We ran PBE on CuInO2 in P3m1 (-0.75% biaxial strain in the (0001) plane) and found that its lattice constant a is 3.450 Å, its lattice constant c is 5.544 Å, its density is 6.111 g/cm³, its mean distance to the nearest neighbour is 2.079 Å, its shortest distance from Cu to its first shell of neighbours is 2.022 Å and its longest distance from Cu to its first shell of neighbours is 2.279 Å.
We ran PBE on Si4TaW in C2/m (-1.2% biaxial strain in the (010) plane) and found that its longest distance from Si to its first shell of neighbours is 2.684 Å and its strain normal to the (010) plane is 0.871 %.
We ran PBEsol on rock-salt MgS and found that its mean electron mass is 0.34 electron masses.
When an ultrathin sheet of Sb2Se2Te (+2.25% uniaxial strain in its plane, at right angles to a shortest lattice vector) is calculated with r2SCAN, the hole mass (harmonic mean over directions) is 0.674 m_e, the energy relative to the unstrained cell is 2.808 meV/atom and the uniaxial stress, positive in tension is 1.374 N/m.
When Ca3SiS in P3m1 is calculated with PBEsol, the lowest optical phonon at the zone centre (negative if imaginary) is 69.75 cm⁻¹.
We ran SevenNet-l3i5 (machine-learned potential) on La2N2S2Zr in P-6m2 (remark: without LO-TO splitting) and found that its top optical phonon is 519 cm⁻¹.
We ran PBE on CoGa3Tb8 in P63mc and found that its volume is 25 Å³ per atom.
We ran HSE06@PBE on an ultrathin sheet of GaIn5S6 (on the lattice of In5GaSe6) (remark: doubtful) and found that its ionization potential is 6.7 eV.
When CuF in P63mc is calculated with SevenNet-l3i5 (machine-learned potential), the energy of formation is -1.0 eV per atom.
When Mn2OS in P21/m is calculated with PBEsol (remark: doubtful), the energy of formation is -0.9 eV per atom.
We ran PBE+D3(BJ) on ordered MoS1.5Se0.5 in P3m1 (+2.4% shear strain between [11-20] and [0001]) (remark: without LO-TO splitting) and found that its top optical phonon is 462 cm⁻¹.
We ran PBE+D3(BJ) on ordered AlP0.8As0.2 in Imm2 and found that its hole mass (harmonic mean over directions) is 0.444 m_e.
When InLi2Pb in Fm-3m is calculated with PBEsol (remark: without LO-TO splitting), the top optical phonon is 278 cm⁻¹.
When ordered CsO3I0.5Br0.5 in Cm is calculated with r2SCAN+D4, the mean electron mass is 0.65 electron masses.
We ran PBEsol on Zr2CN in P4/mmm and found that its volume is 12 Å³ per atom.
When ordered Hf0.25Zr0.75S2 in P1 (-1.6% uniaxial strain along [100]) is calculated with PBE, the calculated smallest direct gap is 1.002 eV.
We ran PBEsol on Fe2O6SrZr in P4/mmm (at 16 GPa) and found that its change in volume is -7.093 %.
We ran PBE on AlCo3 in P-3m1 and found that its density of states within about 0.4 eV of the Fermi level is 0.993 states/eV per atom and its largest spin moment on one atom is 1.744 μB.
When ordered HfS1.5Se0.5 in Imm2 is calculated with optB88-vdW (remark: doubtful: it includes the strain energy of another functional's geometry), the energy of formation is -1.5 eV per atom.
When AgAl in R-3m is calculated with PBE, the density of states within about 0.2 eV of the Fermi level is 0.357 states/eV per atom.
When CuInSe2 in P3m1 (+2% biaxial strain in the (0001) plane) is calculated with PBEsol, the lowest optical phonon at the zone centre (negative if imaginary) is 32.79 cm⁻¹.
We ran r2SCAN on galena (PbS) and found that its volume is 27 Å³ per atom. When it is measured, the volume is 25.86 Å³/atom (120 K, diffraction).
When ordered Ta1.5Nb0.5O5 in Pm is calculated with PBE, the volume is 14 Å³ per atom.
We ran MACE-MPA-0 (machine-learned potential) on BaLaO6Sn2 in R32 and found that its volume is 15 Å³ per atom.